formula & symmetry & system & experiment & method & remark & result \\
\hline
CdLaPS & R-3m, no. 166 & in the LaZnPS lattice & - & DFT-PBEsol & - & bulk modulus 89 GPa \\
GaAl3BP5 & Cm, no. 8 & +2% uniaxial deformation along [001], cell otherwise fixed & - & PET-OMat-S+D3(BJ) (machine-learned potential) & - & energy relative to the unstrained cell 3.535 meV/atom; uniaxial stress, positive in tension 3.051 GPa \\
Sc3Y3C2 & C2, no. 5 & - & - & rev-vdW-DF2 & doubtful: the average over energy may be far from the value at the Fermi level itself, and can even change the other way & density of states within about 0.2 eV of the Fermi level 1.199 states/eV per atom \\
Ti2CuAl2 & I4mm & -2% biaxial strain in the (001) plane & - & WC & - & density of states within about 0.2 eV of the Fermi level 0.691 states/eV per atom \\
Al4PtCoRh2 & R-3m, no. 166 & - & - & DFT-PBEsol & - & net moment 0.12 μB/atom \\
VPd2LiO4 & P4/nmm, no. 129 & - & - & DFT-r2SCAN & - & net moment 0.25 μB/atom \\
C7H4Br2Se & P2_1/m, no. 11 & - & - & PBEsol+D3(BJ) & doubtful & hole mass (harmonic mean over directions) 2.743 m_e \\
PtNi & Pmma, no. 51 & - & Ni0.5Pt0.5 (alloy, Fm-3m): ordered moment = 0.28 μB (for Ni, magnetic diffuse neutron scattering) & DFT-r2SCAN & - & density of states within about 0.2 eV of the Fermi level 0.912 states/eV per atom; mean Fermi velocity 3.539 10⁵ m/s; spin polarisation near the Fermi level -63.39 %; largest spin moment on one atom 0.952 μB \\
InCoFe & P3m1, no. 156 & - & - & TASK & - & net moment 1.39 μB/atom \\
SrPbSTe & R3m, no. 160 & - & - & r2SCAN+rVV10 & - & energy of formation -1.42 eV/atom \\
PbHgLa & P6_3mc, no. 186 & - & - & PET-MAD-S 1.6 (machine-learned potential) & doubtful: it relaxed to a cell whose proportions differ from the given one's by over 8% & volume 29.2 Å³/atom \\
ordered SrPt2Sn0.5Ge0.5Si & P-4m2, no. 115 & under 16 GPa & - & DFT-HSE06 & - & computed band gap 0.00 eV \\